DFT results

formula  symmetry  case  functional  average volume per atom [Å3/atom]  measured
orthorhombic Nb₃Mo₂CN₄  Amm2  +1.5% (001) biaxial strain  SevenNet-0 (machine-learned potential)  11.0  -
B2NP  Pmm2  -  PBE+D3(BJ)  11.9  -
orthorhombic CuHfTiSb₃  Pmm2  -  PET-OMat-S (machine-learned potential)  20.9  -
cubic carbon dioxide  Fd3̄m  -  PBE  10.7  CO2 (Pa-3): volume = 14.82 Å³/atom (150 K, diffraction)
InAl2AsP2  Cm  -  r2SCAN+D4  22.7  -
tetragonal Ca₄AsSbO  I4mm  -  PBEsol  23.6  -
Nb3W3Co6Ag  Cm  -  PET-OMat-S (machine-learned potential)  13.8  -
tetragonal TaWC₂  P4/mmm  +2.4% (100) biaxial strain  PBE  11.2  -